First-principles data

We ran DFT (PBEsol) on MgZnSe₂ (Pmc2₁) and found that its volume per atom is 24.3 Å3/atom.
We ran r2SCAN meta-GGA on BiY₂Te (Fd3̄m) and found that its density of electronic states g(E) within roughly 0.4 eV on either side of the Fermi level is 0.413 states/eV per atom and its total-energy difference E − E(ordered R3̄m) is -0.021 meV/atom.
We ran r2SCAN meta-GGA on Cu₂AgPSe₄ (I4̄2m) and found that its electron effective mass is 0.09 m0.
We ran r2SCAN meta-GGA on AuPtCu₇ (Imm2) ((100) in-plane biaxial strain of +1.6%) and found that its density of electronic states g(E) within roughly 0.2 eV on either side of the Fermi level is 0.317 states/eV per atom, its elastic strain energy is 4.255 meV/atom and its average in-plane stress (σxx + σyy)/2 (tensile > 0) is 3.677 GPa.
When Cu2SnBi (P-6m2) is calculated with r2SCAN meta-GGA, the mass density is 9.395 g/cc and the average nearest-neighbor distance is 2.627 Å.
We ran HSE06 hybrid DFT on dizirconium silicide (I4/mcm) (uniaxially strained by +2.4% along [110], zero transverse strain) and found that its density of electronic states g(E) within roughly 0.2 eV on either side of the Fermi level is 0.260 states/eV per atom.
We ran DFT-LDA on W₂AlLiO₈ (P3̄m1) and found that its calculated electronic band gap is 4.54 eV.
When Sn₂CaS₃ (P3̄m1) is calculated with r2SCAN meta-GGA, the ΔEf is -1.07 eV atom⁻¹.
We ran r2SCAN+rVV10 on AgCu₂Co₃Sb₆ (R3̄) and found that its density of electronic states g(E) within roughly 0.4 eV on either side of the Fermi level is 0.577 states/eV per atom.
When nickel monogermanide (P6₃/mmc) is calculated with SCAN, the density of electronic states g(E) within roughly 0.2 eV on either side of the Fermi level is 0.456 states/eV per atom and the mean Fermi speed is 7.110 10⁵ m/s.
When C₁₀H₈Br₂F₂Sb₂Pt (P1̄) is calculated with DFT-LDA (remark: doubtful: it includes the strain energy of another functional's geometry), the ΔEf is -0.02 eV atom⁻¹.
When SnC (P63mc) (-1.6% uniaxial strain along [11-20]) is calculated with SevenNet-0 (machine-learned potential), the elastic strain energy is 2.669 meV/atom and the uniaxial tensile stress (negative in compression) is -3.252 GPa.
We ran rev-vdW-DF2 on GaIn₃As₄ (Amm2) ((001) in-plane biaxial strain of +1.5%) and found that its calculated electronic band gap is 0.00 eV. Experiment gives unstrained In0.75Ga0.25As (alloy, F-43m) a band gap of 0.57 eV (12 K, band-to-band photoluminescence peak).
When SnPt₂U (P6₃/mmc) is calculated with HSE06 hybrid DFT, the total magnetic moment per atom is 0.54 μB per atom.
We ran r2SCAN meta-GGA on lead metastannate (P4/mbm) and found that its photon energy at which the absorption coefficient reaches 10 μm⁻¹ is 3.771 eV, its 589 nm reflectivity is 17.92 %, its RI at 589 nm is 2.468, its 589 nm extinction coefficient is 0.000, its RI at 193 nm is 2.411 and its 193 nm extinction coefficient is 1.279.
We ran MACE-MPA-0 (machine-learned potential) on FeY₂BiO₆ (R3) (remark: not the ground state) and found that its frequency of the lowest Γ-point optical mode (negative values denote imaginary frequencies) is 102.8 cm-1.